Simulation summary

1. Lu2NiZn [Fm-3m]: SOGGA single-crystal elastic constant C44 47.26 GPa, free-carrier plasma energy averaged over all directions 4.519 eV, ⟨ρλ⟩ (orientational average) 13.51 10⁻¹⁶ Ω m², Poisson's ratio from the Hill-averaged bulk and shear moduli 0.293, longitudinal sound speed in the polycrystalline material 3.736 km s⁻¹, transverse elastic wave velocity in the polycrystal 2.020 km s⁻¹
2. AlN [F$\bar{4}$3m]: r²SCAN+D4 atomic volume 10.3 Å3/atom; vs experiment: AlN (P63mc): volume 10.43 Å³/atom (diffraction)
3. InGa4P3As2 [R3m], at 1.5 GPa: DD-RSH-CAM+SOC calculated smallest valence-to-conduction band gap at the same k-point 1.649 eV
4. SrGa4 [I4/mmm]: r2SCAN atomic volume 21.0 Å3/atom; vs experiment: volume 21.19 Å³/atom (diffraction)
5. La$_{2}$NiZnC [P4/mmm]: r2SCAN formation energy from the elements -0.30 eV per atom
6. NbWSiP [Imm2]: PET-OMat-S (machine-learned potential) bulk modulus 189 GPa
7. LiIn$_{3}$Sb$_{2}$Te$_{2}$ [P$\bar{4}$m2]: optB86b-vdW formation energy from the elements -0.32 eV per atom
8. Na$_{2}$MgZrTe$_{4}$ [P2/m]: PET-OMAD-S (machine-learned potential) (remark: without LO-TO splitting) top zone-centre optical mode 223 cm⁻¹